Computed values

Calculations on ordered Ta₀.₅Nb₀.₅N (Pmm2) with HSE06 (remark: doubtful: it includes the strain energy of another functional's geometry) yield a formation energy from the elements of -1.29 eV per atom.
With PBEsol, we obtain for VCo₃Se₄ (P4̄3m) a frequency of the lowest Γ-point optical mode (negative values denote imaginary frequencies) of 84.89 1/cm.
Calculations on K2AlH5 (P4/mmm) with N12 yield an atomic volume of 15.1 Å^3/atom.
With r2SCAN, we obtain for Al₆Ge₅ (R3̄c) a frequency of the lowest Γ-point optical mode (negative values denote imaginary frequencies) of 56.39 1/cm.
With HSE06, we obtain for Sb₂ZrO₅ (Cmc2₁) a computed E_g of 3.65 eV.
With PBEsol, we obtain for AuInS2 (R-3m) an elastic stiffness coefficient c33 of 246.9 GPa, an elastic stiffness coefficient c44 of 5.93 GPa and a Hill-averaged Poisson ratio of 0.395.
Calculations on Zr₄FePd (P4/mmm) with PBEsol (remark: without LO-TO splitting) yield a maximum zone-center phonon frequency (no LO-TO splitting) of 223 1/cm.
Calculations on Sn₂Ge₇Si₃ (P3m1) (+1.5% shear, axes [11̄00] and [112̄0]) with GFN1-xTB (tight binding) (remark: without LO-TO splitting) yield a maximum zone-center phonon frequency (no LO-TO splitting) of 421 1/cm.
With LDA, we obtain for Cu₃Al (I4/mmm) a frequency of the lowest Γ-point optical mode (negative values denote imaginary frequencies) of 166.3 1/cm.
With HISS+SOC, we obtain for PbSnTeSe (P2₁/m) (+3.6% shear, axes [100] and [010]) a computed direct gap E_g,dir of 0.611 eV, an energy difference ΔE with respect to the unstrained lattice of 3.040 meV per atom and a shear stress σ_s of 0.869 GPa.
With PBEsol, we obtain for Sc4Sb3Se (Pmm2) an incompressibility of 74 GPa.
Calculations on WIn₂SbO₈ (Cmmm) with SevenNet-0 (machine-learned potential) yield a frequency of the lowest Γ-point optical mode (negative values denote imaginary frequencies) of 103.0 1/cm.
Calculations on Pt2Se3Te (P3m1) (+1% uniaxial strain along [1-100]) with rVV10 yield a computed E_g of 0.00 eV.
Calculations on GeSi₅ (I4̄m2) with HSE06 yield a computed E_g of 1.13 eV.
Calculations on CsKAg2Te2 (P-3m1) with PBEsol yield an electron effective mass m* of 0.07 m_e.
Calculations on TaMoPt2 (Pmmm) with PBEsol yield an atomic volume of 15.4 Å^3/atom.
With r2SCAN, we obtain for NaAgCdSiO4 (I-4) a computed E_g of 1.32 eV.
With r2SCAN, we obtain for Cd₂Si₂P₃As (C2) a cell length a of 12.01 angstrom, a lattice constant b of 5.730 angstrom, a length of lattice vector c of 5.770 angstrom, a D_calc of 4.259 g/cm3, an avg. NN distance r_NN of 2.345 angstrom and an interaxial angle β in the conventional cell of 118.2 degrees.
With LAK, we obtain for MnIrCoPb (F4̄3m) (at 12 gigapascals) a net spin moment of 1.32 μB/atom.
With r2SCAN+SOC, we obtain for SrLa₂SnO₆ (R3̄) ([112̄0] axis strained uniaxially by -4.5%) an energy difference ΔE with respect to the unstrained lattice of 14.31 meV per atom and a stress along the uniaxial loading direction (positive for tension) of -6.162 GPa.
With optB88-vdW, we obtain for delafossite ScCuO₂ (R3̄m) (+1.5% (112̄0) biaxial strain) (remark: without LO-TO splitting) a maximum zone-center phonon frequency (no LO-TO splitting) of 651 1/cm.
Calculations on WZ InP (+1.5% strain along the [11̄00] axis, no transverse cell relaxation) with PBEsol+D3 yield a computed E_g of 0.63 eV. In experiments on InP (P63mc), the band gap is 1.42 eV (nanostructure, 300 K, photoluminescence).
With LDA, we obtain for Fe₂AlSi (P4/mmm) an elastic stiffness coefficient c13 of 159.6 GPa, an elastic stiffness coefficient c33 of 388.8 GPa, an elastic stiffness coefficient c44 of 164.5 GPa, a Hill-averaged Poisson ratio of 0.251, a polycrystalline longitudinal sound velocity of 8.083 km/s and a transverse sound velocity v_t of the polycrystalline aggregate of 4.658 km/s.
Calculations on CsMg4PAs2 (P4/mmm) with r2SCAN yield a formation energy from the elements of -0.83 eV per atom.